Simulation summary

Compound, Symmetry, System, Method, Remark, Result, experiment
Al2 Ir1 Pb1 Pd2, P4/nmm, -, r²SCAN, -, enthalpy of formation -0.72 eV atom⁻¹, -
La1 Mg1 O6 Sr1 Ta1, P2_1, -, r²SCAN, -, bulk modulus K 149 GPa, -
double perovskite LiLa2SbO6, -, -, HSE06, -, volume per atom 12.9 Å^3/atom, volume 12.81 Å³/atom (diffraction)
Ni1 Ti1 Zn2, Fm-3m, "(311) facet, spin-paired calculation", r²SCAN, perhaps lowered by a distortion, specific surface energy 1.63 J/m², -
Zn3W3O8, P213, -, HSE06, -, calculated E_gap 2.23 eV, -
C11 Sc9 Ta2 Ti2, P-1, -, r²SCAN, -, volume per atom 13.3 Å^3/atom, -
AgReO4, I41/a, -, HSE06, -, calculated E_gap 3.61 eV, -
Bi1 Rb3 Se3, R3m, -, r²SCAN+rVV10, -, enthalpy of formation -1.05 eV atom⁻¹, -
Cd2 Cu2 In2 Li1 S8 Tl1, Pmm2, -, r²SCAN+rVV10, -, enthalpy of formation -0.69 eV atom⁻¹, -
Br1 F2 In1, Cc, -, G0W0 from r²SCAN (with r²SCAN's spin-orbit coupling added), -, calculated minimum direct band gap (G0W0+SOC) 4.19 eV; calculated offset of the smallest direct gap above the band gap in G0W0 with SOC 0.00 eV, -
C17 Nb12 Sc6, P-31m, -, r²SCAN, the magnetic order is undecided, largest local moment 0.03 μ_B; magnetization 0.02 T; absolute spin polarisation at the Fermi level 4 %, -
Cu1 Hf1 K1 Se2 Te1, Cmcm, neutral vacancy on the copper sublattice (VCu), r²SCAN+rVV10, -, net magnetic moment of the vacancy supercell relative to the pristine supercell 0.00 μ_B, -